DFT (r2SCAN) predicts that Mo3Zr3C2N4 (#164) has an average volume per atom of 11.6 Å³/atom.

DFT (PBE) gives Ni4AgCuBi2 (Pm) an average volume per atom of 16.5 Å³/atom.

DFT (PBEsol) gives PdPtTe4 (#14) (ε_[001] = +1.2%, uniaxial) an average volume per atom of 23.9 Å³/atom.

DFT (LDA) predicts that orthorhombic AgF2 (ε_[100] = -3%, uniaxial) has an average volume per atom of 13.0 Å³/atom. Experimentally, unstrained AgF2 (Pbca) has a volume of 13.59 Å³/atom (diffraction).